Simulation summary

Within HSEsol, hexagonal Ru2BC (P-6m2, no. 187) is found to have a computed band gap E_g of 0.0 eV.
Within MEAM (force field), hexagonal Co3Mn (P63/mmc, no. 194) is found to have a total energy with respect to the R-3m structure of -2.05 meV/atom.
tetragonal Ag5F4I (I4/m, no. 87) (+2.25% biaxial strain in the (001) plane, other dimensions held) was studied in r2SCAN, where its strain energy per atom equals 6.967 meV/atom and its average of the two in-plane principal stresses (tension taken as positive) equals 3.116 GPa.
trigonal Pt8Co2MnFe (P-31m, no. 162) was studied in r2SCAN+rVV10, where its mean density of states in a window of roughly ±0.4 eV centred on E_F equals 0.845 states/eV per atom, its DOS spin polarization near E_F equals -32.00 % and its highest spin magnetic moment among all atomic sites equals 3.877 μ_B.
Within MACE-MPA-0 (machine-learned potential), rhombohedral PtRh4Si2 (R-3m, no. 166) is found to have a C44 of 84.35 GPa, a polycrystalline Poisson's ratio ν (Hill average) of 0.426, a polycrystalline P-wave velocity of 4.752 km/s, a polycrystalline shear wave velocity of 1.708 km/s and a Θ_D (elastic) of 236.8 K.
Within MEAM (force field), TiAl3-type Pt3V (-2.4% biaxial strain in the (001) plane) is found to have a strain energy per atom of 20.18 meV/atom and an average of the two in-plane principal stresses (tension taken as positive) of -9.618 GPa.
Within MACE-MPA-0 (machine-learned potential), orthorhombic Ga3Nb2Ti (Cmmm, no. 65) is found to have a heat of formation of -0.4 eV atom⁻¹.
rhombohedral Mo2Ti3C2N3 (R3m, no. 160) (at 8 GPa) was studied in PBEsol, where its mean density of states in a window of roughly ±0.2 eV centred on E_F equals 0.418 states/eV per atom.
Within r2SCAN+rVV10, Zn2CrS4 (Aem2) (remark: doubtful: it includes the strain energy of another functional's geometry) is found to have a total energy with respect to the I-42m-ordered phase of 118.6 meV/atom.
orthorhombic AuAgTa3 (Fmm2, no. 42) (Fmm2 order) was studied in r2SCAN, where its mean atomic volume equals 18 Å³ per atom.
MnC18N5H16O4 (P-1) (+1.5% uniaxial strain along [001]) was studied in rVV10 (remark: doubtful: the cell isn't fully relaxed; without LO-TO splitting), where its highest phonon wavenumber at q = 0 (without LO–TO splitting) equals 3121 cm-1.
monoclinic CdZn3Mg4Se8 (C2, no. 5) was studied in HSEsol, where its computed E_g^dir equals 2.698 eV.
R-Nb2O5 (C2/m) was studied in vdW-DF3-opt1, where its electron band mass equals 0.60 mₑ. In the lab, Nb2O5 (α) shows an electron mass of 4 m_e (oxygen-deficient, n-type, Seebeck effect).
Within PBEsol+SOC, hexagonal SnS (tin(II) sulfide) (P-6m2, no. 187) is found to have a computed band gap E_g of 0.0 eV. Experiment gives SnS (orthorhombic layered, Pnma) a band gap of 1.15 eV (80 K, optical absorption).
TiFe3In2 (P4/mmm) was studied in PBEsol (remark: doubtful), where its total magnetic moment per atom equals 0.7 Bohr magnetons per atom.
Within r2SCAN, AuAlS2 (I-42d) is found to have a mean atomic volume of 21 Å³ per atom.
Within r2SCAN+D3(BJ), orthorhombic IrCrTe (Cmcm, no. 63) (at 6 GPa) is found to have a mean density of states in a window of roughly ±0.2 eV centred on E_F of 0.376 states/eV per atom.
orthorhombic TiNb2N3 (Immm, no. 71) (-3% biaxial strain in the (100) plane) was studied in r2SCAN, where its mean atomic volume equals 10 Å³ per atom.
Within r2SCAN, monoclinic Hg4SSeTe2 (C2/m, no. 12) is found to have an average distance from the Hg site to its 6 nearest neighbors of 2.942 Å.
TaRh2 (I41/amd) was studied in PET-OMat-S (machine-learned potential), where its total energy with respect to the Pnma structure equals -5.88 meV/atom.
Within mBJ, orthorhombic NiNa2O2 (Immm, no. 71) (-0.5% biaxial strain in the (100) plane) (remark: doubtful) is found to have a hole effective mass m_h* harmonically averaged over directions of 4.275 mₑ.
cubic SiC2N4 (Pn-3m, no. 224) (+3% biaxial strain in the (001) plane) was studied in PBEsol (remark: doubtful), where its hole effective mass m_h* harmonically averaged over directions equals 0.883 mₑ.
Within PET-MAD-S 1.6+D3(BJ) (machine-learned potential), rhombohedral Y2MgTe4 (R-3m, no. 166) is found to have a C44 of 11.43 GPa and a polycrystalline Poisson's ratio ν (Hill average) of 0.245.
cubic Al7Cd (Fm-3m, no. 225) was studied in HSE06 (remark: doubtful), where its mean density of states in a window of roughly ±0.2 eV centred on E_F equals 0.376 states/eV per atom.
rhombohedral Al2PtEu (R-3m, no. 166) was studied in PBEsol, where its bulk modulus K equals 70 GPa.
rhombohedral PdCo5Fe (R3m, no. 160) (-0.8% uniaxial strain along [11-20]) was studied in PET-OMat-S (machine-learned potential), where its mean atomic volume equals 12 Å³ per atom.
Gd6As2P3Te (C2/m) was studied in r2SCAN, where its mean atomic volume equals 25 Å³ per atom.
Within PBEsol, tetragonal Al2CaSb (P4/mmm, no. 123) is found to have a computed band gap E_g of 0.0 eV.
tetragonal Ni6CoSb (P4/mmm, no. 123) (+1% biaxial strain in the (110) plane) was studied in PET-OMat-S (machine-learned potential), where its strain energy per atom equals 2.099 meV/atom and its average of the two in-plane principal stresses (tension taken as positive) equals 2.809 GPa.
4H-silicon carbide (+3% shear strain between [1-100] and [11-20]) was studied in DD-r2SCANH, where its computed band gap E_g equals 3.2 eV. In experiments on unstrained SiC (4H, P63mc), the band gap is 3.27 eV.
MnTe (F-43m) (+0.75% biaxial strain in the (111) plane) was studied in PBEsol+DMFT, where its maximum long-time d-shell magnetic moment in the paramagnetic phase equals 4.261 μ_B and its largest unscreened (instantaneous) d-shell local moment equals 4.318 μ_B.
Within mBJ, wurtzite cadmium selenide (P63mc, no. 186) (-2.4% uniaxial strain along [1-100]) is found to have a hole effective mass m_h* harmonically averaged over directions of 0.480 mₑ. As measured, unstrained CdSe (P63mc) has a hole mass of 0.6 m_e.